First-principles data

r2SCAN+rVV10 run on Ca3AlSb3 [Pnma] finished: modulus of elasticity in shear = 28 GPa, Young's modulus E = 68 GPa [experiment: shear modulus 24.6 GPa (polycrystal, 300 K, ultrasonic sound velocities)]
r2SCAN+rVV10 run on ordered BeTe0.8Se0.2 [#44] finished: modulus of elasticity in shear = 45 GPa, Young's modulus E = 110 GPa
r2SCAN+rVV10 run on InGa2Sb3 [#9] finished: modulus of elasticity in shear = 30 GPa, Young's modulus E = 75 GPa
DFT-PBEsol run on Ba2Re2O9 [#19] finished: modulus of elasticity in shear = 24 GPa, Young's modulus E = 62 GPa
DFT (LDA) run on CuGaI4 [I-4] finished: modulus of elasticity in shear = 10 GPa, Young's modulus E = 26 GPa
r2SCAN+rVV10 run on K2Mg3Te4 [#1] finished: modulus of elasticity in shear = 10 GPa, Young's modulus E = 26 GPa
DFT-r2SCAN run on ZnTi4N5 [#87] finished: modulus of elasticity in shear = 181 GPa, Young's modulus E = 446 GPa
DFT-r2SCAN run on ThIrH [#187] finished: modulus of elasticity in shear = 35 GPa, Young's modulus E = 96 GPa
DFT-r2SCAN run on luzonite-type In0.25Ga0.75N finished: modulus of elasticity in shear = 92 GPa, Young's modulus E = 235 GPa
DFT-PBEsol run on Ti3InN [#221] finished: modulus of elasticity in shear = 31 GPa, Young's modulus E = 88 GPa
DFT-r2SCAN run on Sc3SiSe2 [#164] finished: modulus of elasticity in shear = 52 GPa, Young's modulus E = 128 GPa
r2SCAN+rVV10 run on NaTlBi2 [P-3m1] finished: modulus of elasticity in shear = 8 GPa, Young's modulus E = 21 GPa
DFT-r2SCAN run on Cs3KPdPtC4 [#8] finished: modulus of elasticity in shear = 13 GPa, Young's modulus E = 36 GPa
r2SCAN+rVV10 run on Zn4In15GaO4N16 [#1] finished: modulus of elasticity in shear = 52 GPa, Young's modulus E = 140 GPa
DFT-r2SCAN run on Sc3SiC3 [#186] finished: modulus of elasticity in shear = 72 GPa, Young's modulus E = 185 GPa
DFT-PBEsol run on PdScO2 [#166] finished: modulus of elasticity in shear = 53 GPa, Young's modulus E = 143 GPa